Computed values

| crystal | space group | functional | remark | cell volume per atom [Å3/atom] | experiment |
|---|---|---|---|---|---|
| Co5V4 | No. 139 | MEAM (force field) | - | 11.7 | - |
| SrLa7 | Immm | PBEsol | - | 36.1 | - |
| Cu4Ge2S5Se | No. 1 | HSE12s | - | 19.3 | - |
| IrNi3Se8 | No. 164 | r2SCAN+rVV10 | - | 18.6 | - |
| CGe4Si9 | No. 8 | r2SCAN | - | 19.1 | - |
| Ag3Na2P2Rb | No. 12 | PET-OMat-S (machine-learned potential) | - | 24.6 | - |
| La6PSb5 | No. 12 | PBEsol | - | 32.3 | - |
| MgCd4S5 | I-4m2 | HSE06 | - | 24.9 | - |
| Rb2S4SeTe | No. 1 | optB88-vdW | - | 31.4 | - |
| AsCdSbSn | No. 8 | HSE06 | - | 31.7 | - |
| Al2BLaRu2 | No. 123 | PBEsol | - | 16.4 | volume 16.73 Å³/atom (295 K, diffraction) |
| Au5Cu4Pd | No. 65 | r2SCAN+D3(BJ) | - | 14.6 | - |
| BaGaHSn | No. 156 | PBEsol | - | 23.2 | - |
| Be6Mn8O24SSeSi6 | No. 195 | HISS | not the ground state | 12.4 | - |
| BaCoO6SrU | No. 216 | GAM | - | 14.8 | - |
| Ge4Hf3Ti4Zr | No. 38 | PET-OMat-S (machine-learned potential) | - | 17.8 | - |
| TiTaCo6 | Pmm2 | PBEsol | - | 11.5 | - |
| GdPdTl | No. 189 | r2SCAN | - | 22.6 | volume 22.09 Å³/atom (diffraction) |
| Cd3Cu16MgTa4 | No. 215 | r2SCAN | - | 13.7 | - |
| AgAuRhZn3 | No. 139 | r2SCAN | - | 14.8 | - |
| Au4Hf | No. 69 | PBEsol | doubtful: it relaxed to a cell whose proportions differ from the given one's by over 8% | 17.6 | - |
| ScHfZn2 | P4/mmm | r2SCAN | - | 18.0 | - |
| TaSe2 | Cmce | rVV10 | - | 22.9 | TaSe2 (P63/mmc): volume 21.67 Å³/atom (diffraction) |
| HfZr2TiMo2O12 | P1 | PBEsol | - | 10.7 | - |
| AsGaIn3Sb3 | No. 160 | r2SCAN | - | 31.9 | - |
| Cd2HgTe3 | No. 36 | r2SCAN+rVV10 | - | 34.7 | - |
| Ag5Al9Pd | No. 146 | HSE06 | - | 17.4 | - |
| As4GePbZn2 | No. 5 | PET-MAD-S 1.6+D3(BJ) (machine-learned potential) | - | 24.1 | - |
| BaFe3O9Sr2 | No. 164 | HSE06 | - | 11.6 | - |
| ordered CdSe0.5Te0.5 | No. 26 | r2SCAN | - | 32.0 | - |
| Cu2HfSc3 | No. 123 | r2SCAN | - | 19.0 | - |
| Ru2V3 | No. 123 | r2SCAN+rVV10 | - | 13.2 | - |